First-principles data

| Formula | Symmetry | Case | measured | Method | Remark | Result |
|---|---|---|---|---|---|---|
| Ti3GaO | Cmcm | Mo incorporated on the Ti sublattice (site 2 of 2), substituted fraction x = 1/18 | - | PBEsol | - | substitution energy 1.57 eV |
| ZrSe2I2 | C2/m | - | - | rVV10 | - | mean electron mass 0.82 m_e |
| alpha-NbPd3 | - | Ag incorporated on the Pd sublattice (site 1 of 2), substituted fraction x = 1/27 | - | SevenNet-l3i5 (machine-learned potential) | - | substitution energy 0.95 eV |
| CdHg4ZnS6(0 1 0) | Cm | 12.2-Å-thick slab | - | PBEsol | - | surface energy 0.25 J/m2 |
| FeRhPdZn | F-43m | (110) surface, 8.4 Å film | - | r2SCAN+rVV10 | - | work function 4.73 eV |
| CsNaMg2Sb2 | P4mm | - | - | optB86b-vdW | - | calculated widest gap near the Fermi level 0.810 eV; calculated gap between filled and empty levels 0.810 eV |
| CsRb2Au3As2 | R-3m | - | - | r2SCAN+D3(BJ) | - | hole mass (harmonic mean over directions) 0.631 m_e |
| Ti2WNi | Fm-3m | - | - | r2SCAN | - | lattice constant a 6.146 Å |
| Cu4MnTe3Se | Cm | - | - | PET-OMat-S (machine-learned potential) | - | transverse speed of sound in a polycrystal 1.651 km/s; elastic Debye temperature 195.4 K |
| V3Cr4 | R3m | - | - | SevenNet-l3i5 (machine-learned potential) | - | energy of formation -0.14 eV/atom |
| Y2Si3Ge3 | C2/m | - | - | PET-OMat-S (machine-learned potential) | - | bulk modulus 78 GPa |
| Ti2FeIn | P4/mmm | (110) surface, 4.1 Å film | - | r2SCAN | - | surface energy 1.59 J/m2 |
| CaGa2Al | Pnma | neutral Ga interstitial, 32-atom cell | - | optPBE-vdW | - | density of states within about 0.4 eV of the Fermi level 0.266 states/eV per atom |
| Ti2N2O(0 1 0) | Cmc2_1 | 12.0-Å-thick slab | - | HSE06 | - | ionization energy 5.41 eV |
| β-triberyllium dinitride(10-10) | - | 7.4-Å-thick slab | - | LDA | doubtful: it includes the strain energy of another functional's geometry | surface energy 2.32 J/m2 |
| Pd5HgAs | P4/mmm | Cu incorporated on the Pd sublattice (12-fold site), substituted fraction x = 1/20 | - | HSE06 | - | density of states within about 0.4 eV of the Fermi level 0.242 states/eV per atom |
| CoNi | R-3m | Cu incorporated on the Co sublattice, doped with 12.5% copper | - | r2SCAN | - | lattice constant a 2.465 Å; lattice constant c 24.33 Å; mean distance from the doped site to its 12 nearest neighbours 2.475 Å; change in volume per atom 0.592 % |
| BaCaNi2Si2 | P4mm | Au substituting for Ni, 1 in 8 | - | r2SCAN+SOC | - | density of states within about 0.4 eV of the Fermi level 0.645 states/eV per atom |
| MgFeIr2 | Fm-3m | - | - | PBEsol | - | lowest optical phonon at the zone centre (negative if imaginary) 145.9 cm⁻¹ |
| TiTaCr4 | F-43m | neutral missing Ti atom, 24-atom supercell | - | r2SCAN | - | density of states within about 0.4 eV of the Fermi level 0.728 states/eV per atom |
| cadmium(II) selenide (CdSe) | P4_2/mnm | - | CdSe (P63mc): volume 28.05 Å³/atom (diffraction) | Stillinger-Weber (force field) | - | volume 30.1 Å³/atom |
| PtAuAl4 | P4/mmm | Cd incorporated on the Al sublattice, substituted fraction x = 1/16 | - | r2SCAN | - | lattice constant a 4.225 Å; lattice constant c 6.022 Å; mean distance from the doped site to its 10 nearest neighbours 2.887 Å; change in volume per atom 1.699 % |
| Hf2Zr16Zn3N3 | P1 | middle pair | - | PBEsol | - | density of states within about 0.4 eV of the Fermi level 0.846 states/eV per atom; interaction energy of the pair (negative for attraction) 0.068 eV |
| Pd4In3Al | P4/mmm | (110) surface, 4.4 Å film | - | PBEsol | - | surface energy 1.09 J/m2 |
| Ca2Ag4SnGe3 | Amm2 | - | - | PBEsol | - | density of states within about 0.4 eV of the Fermi level 0.331 states/eV per atom; energy of mixing from CaAg2Ge2 and CaAg2Sn2 in the I4/mmm structure 7.145 meV/atom |
| K3OBr(1 0 0) | P4/mbm | 10.9-Å-thick slab | - | r2SCAN+D3(BJ)-ATM | - | ionization energy 1.53 eV |
| Mo5Ge3C | P6_3/mcm | - | - | LAK | - | density of states within about 0.4 eV of the Fermi level 0.661 states/eV per atom |
| YScRuAg | P4mm | neutral B interstitial, 32-atom cell | - | HSEsol | - | density of states within about 0.4 eV of the Fermi level 0.451 states/eV per atom |
| Zr2Ir6B(1 1 1) | Fm-3m | 4.6-Å-thick slab | - | r2SCAN | - | surface energy 2.52 J/m2 |
| La3GeN | - | (100)-cut slab, ≈10-Å-thick layer, indices in the ordered crystal's lattice basis | - | r2SCAN | - | work function 2.06 eV |
| Rh3S8 | R-3 | P incorporated on the S sublattice (4-fold site), substituted fraction x = 1/24 | - | LDA | - | density of states within about 0.4 eV of the Fermi level 0.310 states/eV per atom |
| β-Sr2SiO4 | P21/c | Ru substituting for Si, 1 in 4 | - | B3LYP | doubtful | calculated widest gap near the Fermi level 2.992 eV |